crystal  symmetry  case  expt.  method  remark  result
PdCrSe4  P2/m  spins alternating (001) planes  -  rev-vdW-DF2  -  near-Fermi-level density of states (DOS, window half-width ≈ 0.4 eV) 0.511 states/eV per atom; largest atomic spin magnetic moment 2.601 μ_B; E − E(FM start) 1.99 meV per Cr atom
Mg2Y6N  Fm-3m  -  -  GGA-PBEsol  -  compression modulus 53 GPa
HgAl2Te4  P-42m, #111  -  -  HSE  -  average volume per atom 32.7 A^3/atom
Fe2ZnSi  P4/mmm  +1.5% uniaxial strain along [001]  -  PBEsol+SOC  -  calculated bandgap 0.00 eV
TiRu7  Fm-3m, #225  lattice parameters set to TiCo7 values  -  r²SCAN  -  near-Fermi-level density of states (DOS, window half-width ≈ 0.2 eV) 0.763 states/eV per atom
γ-TeO2  P212121, #19  +2% uniaxial deformation along [001]  TeO2 (P212121): a = 4.351, b = 4.898, c = 8.576 Å (diffraction, on the paper's own axes); unstrained TeO2 (paratellurite, P41212): density = 6 g/cm³ (293 K)  HSE  -  lattice constant a 4.474 angstrom; b lattice parameter 4.899 angstrom; unit-cell parameter c 9.047 angstrom; density 5.346 g/cm3; average distance from each atom to its closest neighbor 1.862 angstrom; shortest O–X distance (X in the first shell) 1.849 angstrom
ZrTi5AlSb2  Amm2, #38  -  -  r²SCAN  -  average volume per atom 19.1 A^3/atom
FePt4Zn  P4/mmm, #123  under biaxial strain of -3% in the (001) plane  -  DFT-LDA  -  average volume per atom 13.4 A^3/atom
Hf2TaVGe2  Immm, #71  -  -  HSE  -  calculated bandgap 0.00 eV
Ca5B3O9F  Cm  +4.5% shear strain between [100] and [010]  -  HSEsol  -  lowest photon energy hν with α ≥ 10 μm⁻¹ 7.724 eV; optical reflectivity at a wavelength of 589 nm 6.004 %; index of refraction n for 589 nm light 1.649; imaginary refractive index (589 nm) 0.000; index of refraction n for 193 nm light 1.881; imaginary refractive index (193 nm) 0.002
In2Ga2Al3As7  R3m, #160  lattice parameters set to In2Ga2Al3P7 values  -  HSE  -  calculated min. direct gap 1.519 eV; optical transition energy (median) 5.251 eV
Zr2TiS2Se4  P3m1, #156  -  -  r2SCAN+D3(BJ)  -  lattice constant a 3.672 angstrom; unit-cell parameter c 18.03 angstrom; density 4.813 g/cm3; average distance from each atom to its closest neighbor 2.602 angstrom; shortest S–X distance (X in the first shell) 2.563 angstrom; maximum first-shell bond length around sulfur 2.564 angstrom
Sr2NiPd  P63/mmc, #194  -  -  r²SCAN  -  compression modulus 27 GPa
FeCo5Ga2  I4/mmm  +2% uniaxial strain along [100], other dimensions held  -  GGA-PBEsol  -  average distance from each atom to its closest neighbor 2.433 angstrom; shortest Co–X distance (X in the first shell) 2.417 angstrom; maximum first-shell bond length around cobalt 2.946 angstrom
Hf5In  Cmmm, #65  -  -  r²SCAN  -  formation enthalpy -0.10 eV per atom
Y4Co3Zn  Pmm2, #25  -  -  GGA-PBEsol  -  net spin moment 0.15 Bohr magnetons per atom
NbCu3Al  Cmcm, #63  +1.5% [001] uniaxial strain, lateral dimensions fixed  -  r2SCAN+SOC  -  near-Fermi-level density of states (DOS, window half-width ≈ 0.2 eV) 0.448 states/eV per atom
La3CuSnSe7  P63, #173  under biaxial strain of +1% in the (0001) plane  -  r²SCAN  -  strain perpendicular to the (0001) plane -1.060 %
BaSr2RhO5  Immm, #71  -  -  DFT-LDA  doubtful: the average over energy may be far from the value at the Fermi level itself, and can even change the other way  near-Fermi-level density of states (DOS, window half-width ≈ 0.2 eV) 0.449 states/eV per atom
C38H40Cl6N6O2S2  P-1, #2  under 1 GPa pressure  -  DFT-LDA  doubtful: the cell isn't fully relaxed  harmonic mean of the directional hole effective masses 0.712 m_e
PtNi2Cd4  R-3m, #166  -  -  SevenNet-l3i5 (machine-learned potential)  -  lowest optical-branch frequency at the BZ center (negative for an imaginary mode) 62.28 1/cm
K3SeF  Pm-3m, #221  lattice parameters set to K3TeF values  -  GGA-PBEsol  -  stiffness matrix element C44 10.33 GPa; VRH Poisson's ratio 0.194; aggregate compressional wave velocity VP 3.629 km s⁻¹; shear sound speed (polycrystalline) 2.236 km s⁻¹; Debye characteristic temperature from elastic data 240.5 K
PtNiAl2  P4/mmm, #123  -  -  DFT-LDA  -  compression modulus 206 GPa
Ba2Lu2O5  C2/m  -  -  r²SCAN  -  average volume per atom 17.9 A^3/atom